{"compound": "TlIn", "space_group": "R-3m", "system": "Cd substituting for Tl, 12.5% Cd", "method": "DFT (r2SCAN)", "lattice parameter a [Å]": 3.384, "cell length c [Å]": 16.70, "average distance from the dopant site to its 12 nearest neighbors [Å]": 3.359, "relative change in volume per atom [%]": -2.152}
{"compound": "MgCdZnO3", "space_group": "Imm2, no. 44", "method": "DFT-PBEsol", "lattice parameter a [Å]": 3.328, "unit-cell parameter b [Å]": 3.338, "cell length c [Å]": 14.21, "volumetric mass density [g/cm3]": 5.263, "mean nearest-neighbour (NN) spacing [Å]": 2.013, "smallest interatomic separation [Å]": 1.977}
{"compound": "Ag5Pb2O6", "space_group": "P-31m", "system": "In substituting for Pb, 25% In", "method": "DFT (r2SCAN)", "lattice parameter a [Å]": 5.904, "cell length c [Å]": 6.432, "average distance from the dopant site to its 6 nearest neighbors [Å]": 2.194, "relative change in volume per atom [%]": -2.340}
{"compound": "ZrSnSe4", "space_group": "P2/m", "system": "Sb substituting for Se (next to 2 Sn and 1 Zr), 1 in 16", "method": "PBE+D3(BJ)", "lattice parameter a [Å]": 5.824, "unit-cell parameter b [Å]": 3.790, "cell length c [Å]": 6.897, "average distance from the dopant site to its 3 nearest neighbors [Å]": 3.002, "relative change in volume per atom [%]": 0.819}
{"compound": "VW2Ge2Si4", "space_group": "Fmmm, no. 69", "method": "DFT-PBE", "lattice parameter a [Å]": 4.588, "unit-cell parameter b [Å]": 7.971, "cell length c [Å]": 13.81, "volumetric mass density [g/cm3]": 8.893, "mean nearest-neighbour (NN) spacing [Å]": 2.619, "smallest interatomic separation [Å]": 2.601}
{"compound": "B2 CoFe", "space_group": "Pm-3m", "method": "DFT-PBEsol", "lattice parameter a [Å]": 2.810, "volumetric mass density [g/cm3]": 8.594, "mean nearest-neighbour (NN) spacing [Å]": 2.433, "average bond length from Fe to its 8 closest atoms [Å]": 2.433, "lab value": "a = 2.857 Å (diffraction), density = 8.2 g/cm³ (wairauite)"}
{"compound": "SrPb3", "space_group": "Pm-3m, no. 221", "method": "DFT-PBE", "lattice parameter a [Å]": 5.055, "volumetric mass density [g/cm3]": 9.115, "mean nearest-neighbour (NN) spacing [Å]": 3.575, "average bond length from Pb to its 12 closest atoms [Å]": 3.575}
{"compound": "TaMoSe4", "system": "two-dimensional structure", "method": "DFT-PBE", "lattice parameter a [Å]": 3.403, "unit-cell parameter b [Å]": 5.903, "separation of the outermost nuclei along the surface normal [Å]": 3.350}